At the r²SCAN level, La4AuSi5O18 (space group P1) (remark: the magnetic order is undecided) shows a largest atomic moment of 0.70 μB, a magnetisation of 0.03 T and a lead of parallel spins over the best other order of 0.0 meV per magnetic atom.

At the r²SCAN level, Pd4Cu intermetallic (space group I4/mmm) (remark: the magnetic order is undecided) shows a largest atomic moment of 0.35 μB, a magnetisation of 0.17 T, a size of the spin polarisation at Fermi level of 63 % and a lead of parallel spins over the best other order of 0.0 meV per magnetic atom.

According to r²SCAN, Ba8V7O22 (space group R-3m) has a largest atomic moment of 1.66 μB, a magnetisation of 0.02 T and a lead of parallel spins over the best other order of -3 meV per magnetic atom.

At the r²SCAN level, the yttrium cobalt phosphide YCo6P4 (space group P-6m2) shows a largest atomic moment of 0.78 μB, a magnetisation of 0.00 T, a size of the spin polarisation at Fermi level of 0.00 % and a lead of parallel spins over the best other order of -11 meV per magnetic atom.

According to r2SCAN+rVV10, AlV4Te8 (space group C2/m) (remark: the magnetic order is undecided) has a largest atomic moment of 1.95 μB, a magnetisation of 0.25 T, a size of the spin polarisation at Fermi level of 71 % and a lead of parallel spins over the best other order of 3 meV per magnetic atom.

According to r²SCAN, Fe2Co13 intermetallic (space group P-1) has a largest atomic moment of 2.91 μB, a magnetisation of 2.08 T, a size of the spin polarisation at Fermi level of 61 % and a lead of parallel spins over the best other order of 81 meV per magnetic atom.

According to r²SCAN, the barium scandium oxide Ba3Sc2O7 (space group I4/mmm) (remark: the magnetic order is undecided) has a largest atomic moment of 0.38 μB, a magnetisation of 0.12 T, a size of the spin polarisation at Fermi level of 100 % and a lead of parallel spins over the best other order of 3 meV per magnetic atom.

According to r²SCAN, the lithium iron arsenide LiFeAs (space group P4/nmm) has a largest atomic moment of 2.82 μB, a magnetisation of 0.00 T, a size of the spin polarisation at Fermi level of 0.00 % and a lead of parallel spins over the best other order of -121 meV per magnetic atom.

According to r2SCAN+rVV10, (H3O)4HfOsF12 (space group P-1) (remark: the magnetic order is undecided) has a largest atomic moment of 0.99 μB, a magnetisation of 0.08 T and a lead of parallel spins over the best other order of 0.0 meV per magnetic atom.

At the r²SCAN level, the palladium aluminum nitride PdAl35N36 (space group P3m1) shows a largest atomic moment of 1.10 μB, a magnetisation of 0.00 T and a lead of parallel spins over the best other order of -13 meV per magnetic atom.

At the r2SCAN+rVV10 level, the dysprosium iridium oxide Dy6IrO12 (space group R-3) (remark: 4f moments left out; the magnetic order is undecided) shows a largest atomic moment of 1.23 μB, a magnetisation of 0.14 T and a lead of parallel spins over the best other order of -3 meV per magnetic atom.

According to HSE, calcite-type FeBO3 (space group R-3c) has a largest atomic moment of 4.10 μB, a magnetisation of 0.00 T and a lead of parallel spins over the best other order of -101 meV per magnetic atom. Measurements on FeBO3 (R-3c) find an ordered moment of 4.7 μB (for Fe, 77 K) and a saturation magnetisation of 0.0115 T (300 K, weak net magnetisation of antiferromagnet).

At the r²SCAN level, TiMn6Sn6 intermetallic (space group P6/mmm) (remark: the magnetic order is undecided) shows a largest atomic moment of 3.58 μB, a magnetisation of 0.00 T and a size of the spin polarisation at Fermi level of 0.00 %.

At the r²SCAN level, the strontium nickel phosphide SrNi5P2 (space group Immm) (remark: the magnetic order is undecided) shows a largest atomic moment of 0.14 μB, a magnetisation of 0.05 T, a size of the spin polarisation at Fermi level of 15 % and a lead of parallel spins over the best other order of 1 meV per magnetic atom.

According to r2SCAN+U, Cr2TeO6 (space group P42/mnm) has a largest atomic moment of 2.40 μB, a magnetisation of 0.00 T and a lead of parallel spins over the best other order of -25 meV per magnetic atom. Experimentally, it has an ordered moment of 2.5 μB (tetragonal, for Cr, neutron diffraction).

According to r2SCAN+U, CaZn8Fe3(PO4)8 (space group P-1) (remark: the magnetic order is undecided) has a largest atomic moment of 3.56 μB, a magnetisation of 0.22 T and a lead of parallel spins over the best other order of 0.0 meV per magnetic atom.

According to r2SCAN+rVV10, NbSeS (space group Pnma) (remark: the magnetic order is undecided) has a largest atomic moment of 0.47 μB, a magnetisation of 0.16 T, a size of the spin polarisation at Fermi level of 69 % and a lead of parallel spins over the best other order of 2 meV per magnetic atom.

According to revTPSS, the iron cobalt phosphide FeCoP (space group Pnma) has a largest atomic moment of 1.70 μB, a magnetisation of 0.75 T, a size of the spin polarisation at Fermi level of 31 % and a lead of parallel spins over the best other order of 99 meV per magnetic atom.

According to HSE, In7CrV8O32 (space group C2/m) (remark: the magnetic order is undecided) has a largest atomic moment of 2.45 μB and a magnetisation of 0.05 T.

According to r²SCAN, Mn2Fe3Al4 intermetallic (space group P1) has a largest atomic moment of 3.53 μB, a magnetisation of 0.00 T, a size of the spin polarisation at Fermi level of 0.00 % and a lead of parallel spins over the best other order of -19 meV per magnetic atom.

At the r²SCAN level, Gd2Cu2Tl intermetallic (space group P4/mbm) shows a largest atomic moment of 7.18 μB, a magnetisation of 1.64 T, a size of the spin polarisation at Fermi level of 3 % and a lead of parallel spins over the best other order of 16 meV per magnetic atom.

At the HSE level, ilmenite-type MnGeO3 (space group R-3) shows a largest atomic moment of 4.16 μB, a magnetisation of 0.00 T and a lead of parallel spins over the best other order of -50 meV per magnetic atom. When MnGeO3 (R-3) is measured, the ordered moment is 4.6 μB (for Mn, 4.2 K, time-of-flight neutron powder diffraction).

According to r2SCAN+U, the vanadium oxide V4O7 (space group P-1) has a largest atomic moment of 1.43 μB, a magnetisation of 0.63 T and a lead of parallel spins over the best other order of 7 meV per magnetic atom.

At the r²SCAN level, the tin iridium tungsten oxide Sn8IrW7O32 (space group P1) (remark: the magnetic order is undecided) shows a largest atomic moment of 0.30 μB, a magnetisation of 0.02 T and a lead of parallel spins over the best other order of -1 meV per magnetic atom.

According to r²SCAN, C15 CaNi2 (space group Fd-3m) (remark: the magnetic order is undecided) has a largest atomic moment of 0.25 μB, a magnetisation of 0.10 T, a size of the spin polarisation at Fermi level of 16 % and a lead of parallel spins over the best other order of 3 meV per magnetic atom.

According to r2SCANh, Bi7FeGa16S32 (space group I4) (remark: the magnetic order is undecided) has a largest atomic moment of 3.73 μB and a magnetisation of 0.04 T.

According to r2SCAN+U, Y3MoO6 (space group R-3) has a largest atomic moment of 1.82 μB, a magnetisation of 0.00 T and a lead of parallel spins over the best other order of -1 meV per magnetic atom.

At the r²SCAN level, Y3Ga3Al intermetallic (space group C2/m) (remark: the magnetic order is undecided) shows a largest atomic moment of 0.18 μB, a magnetisation of 0.09 T, a size of the spin polarisation at Fermi level of 23 % and a lead of parallel spins over the best other order of 2 meV per magnetic atom.

At the r2SCAN+U+rVV10 level, FeVSbO6 (space group P42nm) shows a largest atomic moment of 4.00 μB, a magnetisation of 0.00 T and a lead of parallel spins over the best other order of -27 meV per magnetic atom.

At the r2SCAN+rVV10 level, the dysprosium chromium selenide DyCrSe3 (space group Pnma) (remark: 4f moments left out; the magnetic order is undecided) shows a largest atomic moment of 2.87 μB, a magnetisation of 0.00 T and a lead of parallel spins over the best other order of -1 meV per magnetic atom.

According to r2SCAN+rVV10, the manganese vanadium oxide MnV2O5 (space group Cmcm) has a largest atomic moment of 3.96 μB, a magnetisation of 0.00 T and a lead of parallel spins over the best other order of -16 meV per magnetic atom.

According to r²SCAN, the tungsten oxide W2O5 (space group Cmmm) has a largest atomic moment of 0.19 μB, a magnetisation of 0.00 T, a size of the spin polarisation at Fermi level of 0.00 % and a lead of parallel spins over the best other order of -15 meV per magnetic atom.